Calculated properties

compound	space group	case	functional	remark	result	lab value
SnS	Pm-3m, cubic	-	mBEEF	-	mean atomic volume 21.9 Å³/atom	SnS (Pnma): volume 24.19 Å³/atom (diffraction)
Mn3GeSn2	P6/mmm, hexagonal	ferromagnetic configuration	optB88-vdW	doubtful: it includes the strain energy of another functional's geometry	heat of formation 0.02 eV atom⁻¹	-
cubic ZrO2	-	-	GGA-PBEsol	-	density 6.290 g cm⁻³; mean nearest-neighbor separation 2.194 Å; unit-cell parameter a 5.067 Å; minimum pair distance r_min around Zr sites 2.194 Å	density 5.89 g/cm³ (cubic, single crystal), a = 5.07 Å (fluorite)
MnFeB8	P2/m	-	WC	-	calculated energy band gap 0.00 eV	-
Pb4CdS3Se2	I4/mmm, tetragonal	-	GGA-PBEsol	-	C44 13.93 GPa; median ħω of optical transitions 2.660 eV; Poisson's ratio (Voigt–Reuss–Hill average) 0.282; polycrystalline longitudinal sound velocity 3.404 km s⁻¹; aggregate shear-wave velocity VS 1.875 km s⁻¹; θD^el 210.3 K	-
CaLaNi2Si4	Amm2, orthorhombic	-	r2SCAN+rVV10	-	heat of formation -0.73 eV atom⁻¹	-
Ge2SnTe4	C2/m	-	r2SCAN meta-GGA	-	mean atomic volume 30.4 Å³/atom	-
Cr2B	I4/mcm, tetragonal	-	r2SCAN meta-GGA	-	reflectance at 589 nm 60.32 %; index of refraction at 589 nm 3.586; index of refraction at 193 nm 1.328; optical constant k at λ = 193 nm 2.507	-
NiAs-type NbS	P6_3/mmc, hexagonal	-	GGA-PBEsol	-	mean atomic volume 15.1 Å³/atom	volume 15.42 Å³/atom (diffraction)
MgCd4S3Te2	R3m, rhombohedral	constrained to the MgZn4S3Te2 lattice	HSE06 hybrid DFT	-	calculated energy band gap 1.21 eV	-
Mg7MnO8	P4/mmm, tetragonal	+1% strain applied along the [110] axis	GGA-PBEsol	-	mean atomic volume 9.6 Å³/atom	-
ScSi2	Cmcm, orthorhombic	-	HSE06 hybrid DFT	-	θD^el 621.2 K	-
In2Ge2O7	Fd-3m, cubic	+2.4% strain applied along the [110] axis	PET-OMat-S (machine-learned potential)	-	strain energy 3.286 meV atom⁻¹; tension-positive uniaxial stress 3.905 GPa	-
In5Al3As4Sb4	R3m, rhombohedral	-	r2SCAN meta-GGA	-	mean atomic volume 29.6 Å³/atom	-
Ti3Mo4	I4/mmm, tetragonal	(001) in-plane biaxial strain of +1.6%	GGA-PBEsol	-	average DOS within approximately ±0.2 eV of the Fermi level 1.105 states/eV per atom; strain energy 8.327 meV atom⁻¹; average in-plane stress (tensile positive) 5.359 GPa	-
Li2SnBr6	P-31m, trigonal	-	MACE-MPA-0+D3(BJ) (machine-learned potential)	-	compression modulus 17 GPa	-